Within evGW@r2SCAN, C5H3I2N (space group Fmm2) is found to have a calculated energy band gap of 5.66 eV.

Within rMS-RPBEl, ordered Sn0.5Si3.5C (space group Imm2) is found to have a V/N of 15.4 Å3/atom.

Within HSE06, MgRh4Al3 (space group Cmmm) (+1.5% biaxial strain in the (001) plane) is found to have an electronic DOS in a window of about ±0.2 eV centered on the Fermi energy of 0.134 states/eV per atom.

Within r2SCAN, Cr3B4 (space group Immm) (-0.8% uniaxial strain along [001]) is found to have an electronic DOS in a window of about ±0.2 eV centered on the Fermi energy of 0.611 states/eV per atom, an E(ε) − E(0) of 0.986 meV atom⁻¹ and a uniaxial stress (+ tensile, − compressive) of -4.716 GPa.

Pr2O2S (space group P-3m1) was studied in PBEsol, where its formation energy from the elements equals -3.14 eV atom⁻¹. When Pr2O2S (P-3m1) is measured, the formation enthalpy is -1743 kJ/mol, or -3.612 eV/atom (powder, average of compiled experimental values).

Within HSE06, BaSrLaTaO6 (space group Cm) (+1.5% uniaxial strain along [001]) is found to have an a-axis length of 10.37 Å, a unit cell dimension b of 5.997 Å, a unit cell dimension c of 6.168 Å, a ρ of 6.784 g/cm³, an avg. NN distance rNN of 2.161 Å and a minimum distance from La to its nearest neighbors of 2.374 Å.

Within PBEsol+D3(BJ), a free-standing 2D crystal of Hg3Ga3Se4Te2 (remark: doubtful) is found to have an electron work function of 4.98 eV.

Within MACE-MPA-0 (machine-learned potential), CrNi5Cu2 (space group I4/mmm) is found to have a formation energy from the elements of -0.01 eV atom⁻¹.